Calculated properties

compound  space group  system  functional  remark  result  measured
tetragonal MgZr2Cu2  P4/mbm, #127  -  PBEsol  -  shear modulus of elasticity 39 GPa; Young's modulus of elasticity 105 GPa  -
trigonal Zr3Ta8C7  P-3m1, #164  dilute Cu solute  PBEsol  -  ΔH_sol(Cu) 3.01 eV; enthalpy of dissolution per Cu atom at saturation 3.01 eV; change in crystal volume on incorporating a single copper impurity -2.5 Å³; heat of solution at saturation minus that from the element 0.00 eV  -
orthorhombic TiSn2  Fddd, #70  -  r2SCAN  -  D_calc 7.04 g/cm3; energy relative to competing phases 42 meV/atom; E_coh per atom 3.95 eV/atom; density of states at the Fermi energy 0.67 per eV per atom  -
tetragonal In4As3S  I-42m, #121  -  r2SCAN+rVV10  -  shear modulus of elasticity 12 GPa; Young's modulus of elasticity 34 GPa  -
SrRh  Cmcm  -  r2SCAN  -  D_calc 5.74 g/cm3; energy relative to competing phases 2 meV/atom; E_coh per atom 3.85 eV/atom; density of states at the Fermi energy 0.57 per eV per atom  -
Na3Zn4InF12  Pm  -  r2SCAN+rVV10  -  D_calc 4.64 g/cm3; energy relative to competing phases 36 meV/atom; E_coh per atom 3.82 eV/atom  -
La6Ni10Br  Cmmm  -  r2SCAN  -  site magnetic moment (max.) 0.43 μB; magnetization 0.00 T; magnitude of the spin polarisation P at the Fermi energy 0.00 %; magnetic energy difference ΔE = E_other − E_FM (lowest-energy other order) -5 meV per magnetic atom  -
rhombohedral ScHfAsS2  R-3m, #166  -  r2SCAN+D4  -  formation energy -1.68 eV/atom  -
SrVSi2O6  C2/c  neutral Si vacancy, Si-rich  r2SCAN+U  -  E_form 5.05 eV  -
hexagonal BaZn(BO3)F  P-6, #174  -  r2SCAN  -  V/N 13.6 A^3/atom  volume 13.59 Å³/atom (diffraction)
rhombohedral Na2Sr4Be5Si5  R3m, #160  -  a learned potential, on slabs that it relaxed and DFT didn't  -  area-weighted surface energy of the Wulff shape (MLIP-relaxed slabs, no DFT relaxation) 0.39 J m-2; area fraction of the dominant facet family in the Wulff shape (MLIP-relaxed slabs, no DFT relaxation) 74 %; Wulff shape flatness (MLIP-relaxed slabs, no DFT relaxation) 5.58; Wulff shape elongation (MLIP-relaxed slabs, no DFT relaxation) 1; equilibrium morphology sphericity (slabs optimised by ML potential, not by DFT) 0.59  -
monoclinic Ta2V2C3  C2/m, #12  (101) facet  r2SCAN  -  γ_surf 2.32 J m-2  -
ZrTiGe  P4/nmm  -  r2SCAN  -  formation energy -0.84 eV/atom  -
MgHfO3  R-3  -  HSE06+D3  -  calculated band gap E_g 6.76 eV  -
α-CoV2O6  -  -  r2SCAN+U+rVV10  -  total magnetic moment per atom 0.00 μB per atom  saturation moment per atom 0.5 μB (powder, in a saturating field, 2 K, SQUID-VSM)
triclinic Nd8TaO4(AsO4)7  P1, #1  -  r2SCAN  4f levels left out  calculated band gap E_g 4.89 eV  -
Zr3N2Se2  R-3m  (0001) surface  r2SCAN  -  E_vac − E_F 5.44 eV  -
NdYBI2Br6  P1  -  r2SCAN  -  formation energy -1.57 eV/atom  -
orthorhombic SnVO4  Cmmm, #65  (010) facet  PET-MAD, on structures that it relaxed and DFT didn't  on (010), O next to V, H to O  dissociation barrier of adsorbed H2O (MLIP, on MLIP-relaxed structures) 0.59 eV; E_TS for H2O dissociation (relaxed and evaluated with an ML potential) -0.63 eV; E_ads(dissociated H2O, adjacent fragments, MLIP//MLIP) -0.73 eV  -
hexagonal Ta4Fe2Al  P6/mmm, #191  -  r2SCAN  -  formation energy -0.15 eV/atom  -
VWMnFe3Al2  R3m  -  HSE06  -  calculated lowest direct bandgap 1.00 eV; calculated SOC-corrected band gap 0.69 eV  -
monoclinic Na2GeSe3  P21/c, #14  -  HSE06  -  calculated lowest direct bandgap 2.68 eV; calculated SOC-corrected band gap 2.62 eV  band gap 2.6 eV (absorption edge in optical transmission)
Ti4Si3As5  P-42m  -  r2SCAN  -  calculated band gap E_g 0.00 eV  -
cubic Sr3Al2Si3O12  Ia-3d, #230  (100) facet  r2SCAN  may be polar  γ_surf 1.45 J m-2  -
trigonal MgZn2N2  P-3m1, #164  -  HSE06  -  calculated lowest direct bandgap 1.46 eV; D_calc 5.57 g/cm3; energy relative to competing phases 76 meV/atom  -
rhombohedral YZn8Co15S32  R-3m, #166  -  r2SCAN  -  shear modulus of elasticity 56 GPa; Young's modulus of elasticity 145 GPa  -
trigonal ScAl2AsTe3  P3m1, #156  -  r2SCAN+rVV10  -  formation energy -0.86 eV/atom  -
CsNa3In4Te8  Pccm  -  r2SCAN+rVV10  -  K_0 22 GPa  -
2H-VSe2  P63/mmc  -  optB86b-vdW  -  D_calc 5.75 g/cm3; energy relative to competing phases -52 meV/atom; density of states at the Fermi energy 0.32 per eV per atom  -
orthorhombic MgCdS2  Pna21, #33  start: r²SCAN  GW (G₀W₀@r2SCAN)  -  calculated band gap E_g 3.91 eV  -
Ca3Al2Si3O12  Ia-3d  -  PBEsol ΔSCF, scaled to measurement  -  estimated energy of the first Ce³⁺ 4f–5d absorption band 2.65 eV  -
tetragonal Cu2PtAl  I-4m2, #119  -  r2SCAN+rVV10  -  D_calc 11.27 g/cm3; energy relative to competing phases 46 meV/atom; E_coh per atom 5.03 eV/atom; density of states at the Fermi energy 0.31 per eV per atom  -